First-principles data

At the hybrid DFT (HSE06) level, a two-dimensional crystal of platinum(IV) sulfide (PtS2) in #164 (2 layers) shows a calculated lowest direct band-gap energy E_dir of 1.966 eV.
At the hybrid DFT (HSE06) level, zinc-blende hafnium monocarbide (1 1 0) in #216 (7.1 Å film) shows a calculated lowest direct band-gap energy E_dir of 1.007 eV.
When bulk SiC (3C, F-43m) is measured, the smallest direct gap is 5.8 eV (X5v-X1c critical point transition, assigned with band calculation, reflectivity). At the HSE06@PBE level, 4H-carborundum (10-10) in #186 (5.3 Å film, hydrogen-capped) shows a calculated lowest direct band-gap energy E_dir of 4.215 eV.
According to r²SCAN+rVV10, a two-dimensional crystal of PbSnI6 in #146 (1 layer) has a calculated lowest direct band-gap energy E_dir of 1.104 eV.
At the HSEsol level, Zn3SSe2 in #186 shows a calculated lowest direct band-gap energy E_dir of 2.314 eV.
Experimentally, bulk KO3Cl (P21/m) has a band gap of 8.0 eV (reflection and photoemission yield spectra). At the DFT-LDA level, monoclinic KO3Cl (0 1 0) (8.4 Å film) shows a calculated lowest direct band-gap energy E_dir of 4.781 eV.
When bulk SnS2 (P-3m1) is measured, the smallest direct gap is 2.88 eV (optical measurement). At the HSE06@PBE level, a two-dimensional crystal of 4H-tin(IV) sulfide (2 layers) shows a calculated lowest direct band-gap energy E_dir of 2.483 eV.
According to HSE06@PBE, a two-dimensional crystal of Sn3S2Se4 in #8 (2 layers) has a calculated lowest direct band-gap energy E_dir of 1.348 eV.
In the lab, bulk InSe (rhombohedral, R3m) shows a smallest direct gap of 1.35 eV. According to HSE06@PBE, a sheet of InSe in R3m (2 layers) has a calculated lowest direct band-gap energy E_dir of 1.741 eV.
According to PBE0@PBE, ordered Sn0.5Si0.5O2 (0 1 0) in #65 (12.9 Å film) has a calculated lowest direct band-gap energy E_dir of 4.219 eV.
According to DFT (r2SCAN), Cd2ZnSeTe2 (11-20) in #156 (8.8 Å film) has a calculated lowest direct band-gap energy E_dir of 1.857 eV.
In the lab, ZnGeN2 (Pna21) shows a band gap of 3.3 eV (orthorhombic, direct). At the HSE06@PBE level, orthorhombic zinc germanium dinitride shows a calculated lowest direct band-gap energy E_dir of 3.260 eV.
At the DFT (PBE) level, 1T-hafnium disulphide in #164 shows a calculated lowest direct band-gap energy E_dir of 1.863 eV.
At the rev-vdW-DF2 level, a two-dimensional crystal of SnCdSSe in #160 (2 layers) shows a calculated lowest direct band-gap energy E_dir of 0.840 eV.
At the HSE06@PBE level, Ba2CaB2O6 (1 0 0) in #12 (8.4 Å film) shows a calculated lowest direct band-gap energy E_dir of 4.457 eV.
According to DFT (PBEsol), Mg2ZnO3 (0 0 1) in #71 (9.0 Å film) has a calculated lowest direct band-gap energy E_dir of 1.338 eV.
According to hybrid DFT (HSE06), ordered Ga0.5Al0.5N (11-20) in #160 (7.8 Å film) has a calculated lowest direct band-gap energy E_dir of 3.145 eV.
According to DFT (PBE), the (0 0 1) surface of indium monoiodide (InI) in #63 (4.7 Å film) has a calculated lowest direct band-gap energy E_dir of 2.050 eV.
According to HSE06@PBE, a (100)-oriented slab of magnesium metasilicate (MgSiO3) (about 10 Å thick (on the ordered crystal's own axes), with Sn for the outermost Si) has a calculated lowest direct band-gap energy E_dir of 4.181 eV.
In experiments on GaN (P63mc), the band gap is 3.4 eV (2H). At the HSE06@PBE level, alpha-gallium(III) nitride shows a calculated lowest direct band-gap energy E_dir of 3.199 eV.
When HfO2 (phase not stated) is measured, the smallest direct gap is 5.9 eV. At the HSE06@PBE level, o-hafnium dioxide in #29 shows a calculated lowest direct band-gap energy E_dir of 6.552 eV.
At the hybrid DFT (HSE06) level, Mg2SnSiN4 in I-4 shows a calculated lowest direct band-gap energy E_dir of 3.713 eV.
According to HSE06@PBE, the (010) surface of Ga3P2As in Imm2 (17.5 Å film) has a calculated lowest direct band-gap energy E_dir of 2.200 eV.
Experiment gives bulk ZnS (zincblende, F-43m) a band gap of 3.8 eV (direct). According to HSE06+D3(BJ), cubic zinc(II) sulfide (1 1 0) (3.8 Å film) has a calculated lowest direct band-gap energy E_dir of 3.988 eV.
Experimentally, SnO2 (Pbcn) has a band gap of 3.74 eV (film, optical transmission). According to HSE06@PBE, alpha-PbO2-type stannic oxide (0 0 1) (10.6 Å film) has a calculated lowest direct band-gap energy E_dir of 1.861 eV.
Experiment gives WSSe (alloy, P63/mmc) an optical gap of 1.77 eV (1 layer, micro-photoluminescence peak). At the DFT (r2SCAN) level, a two-dimensional crystal of 2H-WSSe (4 layers) (remark: doubtful: the gap is so narrow that the bands may be crossed or inverted) shows a calculated lowest direct band-gap energy E_dir of 0.202 eV.
In experiments on bulk InS (orthorhombic, Pnnm), the smallest direct gap is 2.58 eV (single crystal, 10 K, optical absorption). According to PBE+D3(BJ), a two-dimensional crystal of indium(II) sulfide (InS) in #12 (3 layers) has a calculated lowest direct band-gap energy E_dir of 1.791 eV.
According to DFT (PBE), PbSnSTe (11-20) in #160 (8.8 Å film) has a calculated lowest direct band-gap energy E_dir of 1.097 eV.
According to PBEsol+D3, InGaS2 in R3m has a calculated lowest direct band-gap energy E_dir of 0.837 eV.
Experimentally, bulk Cu2O (Pn-3m) has a band gap of 2.1 eV (298 K). At the hybrid DFT (HSE06) level, the (111) surface of Cu2O in Pn-3m (10.0 Å film) shows a calculated lowest direct band-gap energy E_dir of 1.850 eV.
At the HSE06@PBE level, ordered ZnS0.75Se0.25 in #156 shows a calculated lowest direct band-gap energy E_dir of 2.928 eV.
According to optB88-vdW, GeSiO4 in Pmn21 has a calculated lowest direct band-gap energy E_dir of 2.884 eV.